LuAgTe2 in P-421m, tetragonal
functional: r²SCAN+rVV10
remark: without LO-TO splitting
top zone-centre optical mode: 153 cm^-1

TlAgTe in Pnma
functional: r²SCAN+rVV10
remark: without LO-TO splitting
top zone-centre optical mode: 137 cm^-1

SrSiN2 in P21/c, monoclinic
functional: r2SCAN
remark: without LO-TO splitting
top zone-centre optical mode: 1087 cm^-1

TlReO4 in I41/a, tetragonal
functional: r2SCAN
remark: without LO-TO splitting
top zone-centre optical mode: 987 cm^-1

LiF in R3m, rhombohedral
functional: r2SCAN
remark: without LO-TO splitting
top zone-centre optical mode: 660 cm^-1
measured: LiF (Fm-3m): highest zone-centre phonon = 305.2 cm⁻¹

SbPO4 in Cm
functional: HSE06
remark: without LO-TO splitting
top zone-centre optical mode: 1064 cm^-1
measured: SbPO4 (monoclinic layered, P21/m): highest zone-centre phonon = 1053 cm⁻¹ (powder, 300 K, Raman scattering)

Tl2GeF6 in Fm-3m, cubic
functional: r2SCAN
remark: without LO-TO splitting
top zone-centre optical mode: 598 cm^-1

NaLi3Zr2N4 in P-3m1, trigonal
functional: r2SCAN
remark: without LO-TO splitting
top zone-centre optical mode: 662 cm^-1